First-principles data

Q: What does r2SCAN give for Mg<sub>3</sub>SnPb<sub>2</sub>S<sub>3</sub>Se<sub>3</sub> (#8) (remark: doubtful)?
A: The mean electron mass is 0.31 electron masses.

Q: What does PBE give for a nanosheet of BiSbI<sub>5</sub>Br (remark: doubtful)?
A: The electron affinity is 4.1 eV.

Q: What does PBEsol give for orthorhombic palladium monosilicide?
A: The density of states within about 0.2 eV of the Fermi level is 0.272 states/eV per atom.

Task: estimate the MACE-MPA-0 (machine-learned potential) result for Ti substituting for Hf in HfZrW4 (F-43m) (1 in 4).
Answer: substitution energy 0.7 eV

Q: What does PBE give for the (100) surface of Mg5ZnO6 (C2/m) (12.8 Å film)?
A: The electron affinity is 2.0 eV.

Q: What does TPSS give for L21 TiNi<sub>2</sub>In?
A: The density of states within about 0.4 eV of the Fermi level is 0.794 states/eV per atom.

Q: What does rev-vdW-DF2 give for Sn<sub>2</sub>Ge<sub>2</sub>Se<sub>3</sub>Te (#6)?
A: The lattice constant a is 4.624 Å, the lattice constant b is 4.089 Å, the lattice constant c is 11.42 Å, the density is 5.745 g/cm³, the mean distance to the nearest neighbour is 2.687 Å and the β of the conventional cell is 90.12 °.

Q: What does PBE give for the (010) surface plane of titanium monosilicide (TiSi) (#65) (22.7 Å thick) (remark: doubtful: it includes the strain energy of another functional's geometry)?
A: The surface energy is 1.1 J/m².

Q: What does PET-OMat-S (machine-learned potential) give for In<sub>2</sub>GaSb<sub>3</sub> (#156)?
A: The elastic constant C44 is 16.51 GPa.

Q: What does MACE-MPA-0+D3(BJ) (machine-learned potential) give for AlIn<sub>3</sub>N<sub>4</sub> (#186)?
A: The energy of mixing from InN and AlN in the P63mc structure is 17.96 meV/atom.

Task: estimate the PBE result for the neutral vacancy (V<sub>Cu</sub>) in fcc copper (supercell of 27 atoms).
Answer: density of states within about 0.4 eV of the Fermi level 0.261 states/eV per atom

Q: What does PBEsol give for Al substituting for Cu (Al<sub>Cu</sub>) in CuCr<sub>2</sub>Se<sub>4</sub> (#141) (sublattice concentration 1/4)?
A: The substitution energy is -1.0 eV.

Task: estimate the PBE+D3(BJ) result for the (100) surface of In2Te5 (I4/m) (8.0 Å film) (remark: doubtful: it includes the strain energy of another functional's geometry).
Answer: surface energy 0.4 J/m²

Task: estimate the PBEsol result for Al<sub>5</sub>InSbAs<sub>4</sub>P (#8).
Answer: bulk modulus 68 GPa

Task: estimate the PBEsol result for the Pb<sub>6</sub>S<sub>5</sub>Se(10-10) surface (#164) (3.7 Å thick).
Answer: electron affinity 3.7 eV

Task: estimate the PBE result for In<sub>4</sub>AlGaN<sub>6</sub> (#8).
Answer: Vickers hardness (empirical estimate) 10.13 GPa, longitudinal speed of sound in a polycrystal 6.063 km/s, transverse speed of sound in a polycrystal 3.288 km/s and elastic Debye temperature 450.2 K

As measured, SnO2 (P42/mnm) has a volume of 11.91 Å³/atom (diffraction).
Task: estimate the PET-OMAD-S (machine-learned potential) result for rutile tin dioxide (#136).
Answer: volume 12 Å³ per atom

Task: estimate the PBE result for the VMoN<sub>2</sub>(11-20) surface (#194) (4.2 Å thick) (remark: doubtful: it includes the strain energy of another functional's geometry).
Answer: surface energy 2.7 J/m²

Task: estimate the PBEsol result for the PtPdGe<sub>2</sub>(100) surface (#31) (7.3 Å thick).
Answer: density of states within about 0.2 eV of the Fermi level 0.430 states/eV per atom

Q: What does r2SCAN give for the (11-20) surface of NbVCO (R3m) (6.1 Å film)?
A: The mean distance to the nearest neighbour is 1.981 Å, the distance between the film's outermost nuclei is 4.890 Å and the shortest distance between two atoms is 1.918 Å.

Task: estimate the WC result for the CoCuAl(110) surface (#107) (4.0 Å thick).
Answer: density of states within about 0.2 eV of the Fermi level 0.935 states/eV per atom, spin polarisation near the Fermi level -47.29 % and largest spin moment on one atom 1.159 μB

Task: estimate the optB88-vdW result for the LaIrP(110) surface (#109) (8.7 Å thick).
Answer: density of states within about 0.2 eV of the Fermi level 0.530 states/eV per atom

Task: estimate the SevenNet-0 (machine-learned potential) result for In<sub>2</sub>SbI (#186) (remark: doubtful: it includes the strain energy of another functional's geometry).
Answer: energy of formation -0.2 eV per atom

In the lab, TaB (Cmcm) shows a work function of 2.89 eV.
Task: estimate the WC result for the (001) surface of TaB (Cmcm) (9.4 Å film).
Answer: work function 3.7 eV

Q: What does HSEsol give for a nanosheet of WMoS<sub>3</sub>Se (#6) (2-layer slab)?
A: The calculated smallest direct gap is 1.783 eV.

Task: estimate the rVV10 result for a neutral Se-site vacancy (V<sub>Se</sub>) in cubic copper diselenide (Se-rich limit, 24-atom supercell) (remark: doubtful: it includes the strain energy of another functional's geometry).
Answer: defect formation energy 0.4 eV

Q: What does PBEsol give for a neutral vacancy on the N sublattice (next to 3 Al and 1 Ga) in InGaAl2N4 (Pm) (32-atom supercell, elemental reference states)?
A: The defect formation energy is 5.2 eV.

Task: estimate the PBE result for the In<sub>2</sub>GaAlSb<sub>4</sub>(010) surface (#8) (4.5 Å thick).
Answer: ionization potential 4.9 eV

Task: estimate the PBEsol result for the Ge<sub>2</sub>SiC(11-20) surface (#156) (3.5 Å thick).
Answer: electron affinity 4.4 eV

Task: estimate the PBE result for In substituting for Cd (next to 6 Se) in Cd4Se3S (Pm-3m) (25% In).
Answer: density of states within about 0.4 eV of the Fermi level 0.138 states/eV per atom

Q: What does PET-OMAD-S (machine-learned potential) give for zinc-blende InAs (F-43m)?
A: The highest zone-centre vibration of the computed cell is 208.8 cm⁻¹.

In experiments on InN (P63mc), the volume is 15.39 Å³/atom (diffraction).
Q: What does PBE give for zinc-blende indium nitride?
A: The volume is 16 Å³ per atom.